Ga3AlO6 [Cm], neutral O vacancy (site 4 of 6), 30-atom cell, from the pure elements | DFT-PBE | formation enthalpy: 4.71 eV
Hf1 Mo1 N2 [P-6m2], (11-20) slab, 7.3 Å slab | DFT-PBE | electron work function: 4.09 eV
hexagonal La2O3 [P-3m1], N dopant on an O site (N_O) (6-fold site), 1 out of 18 | PBE+D3 (remark: doubtful: it includes the strain energy of another functional's geometry) | ΔE_sub: 5.29 eV
Cr1 Mo1 O4 [Cmmm] | PET-OMat-S (machine-learned potential) (remark: not the ground state; doubtful: it relaxed to a cell whose proportions differ from the given one's by over 8%) | volume per atom: 11.0 Å3/atom
Br6 Cs2 Ge1 Sn1 [P4/mmm] | WC | computed electronic band gap: 0.00 eV; vs experimental value: Br6 Cs2 Ge1 Sn1 (alloy, Pm-3m): band gap = 1.9 eV (diffuse reflectance)
O4 Si1 Ti1 [Cmmm], (010) slab, 9.5 Å slab | DFT-PBE | specific surface energy: 1.07 J/m²
C1 Si5 [P3m1], (11-20) slab, 5.4 Å slab | DFT-r2SCAN (remark: doubtful: it includes the strain energy of another functional's geometry) | specific surface energy: 1.08 J/m²
rocksalt HfN, Nb dopant on a Hf site (Nb_Hf), 1 out of 27 | DFT-PBE | a-axis lattice constant: 4.544 angstrom | average bond length at the dopant site (6 nearest neighbors): 2.307 angstrom | lattice volume change on a per-atom basis: -0.236 %
K8 O8 Pb1 Ti1 [P1] | AM05 (remark: doubtful) | hole effective mass mh* harmonically averaged over directions: 7.779 mₑ
AlB2-type HfB2 | DFT-PBE | DOS within ~0.4 eV of EF: 0.085 states/eV per atom
Re1 W4 [C2/m] | DFT-PBE | DOS within ~0.2 eV of EF: 0.710 states/eV per atom
As1 In2 N1 [R3m], (11-20) slab, 5.8 Å slab | DFT-PBEsol | electron affinity: 4.59 eV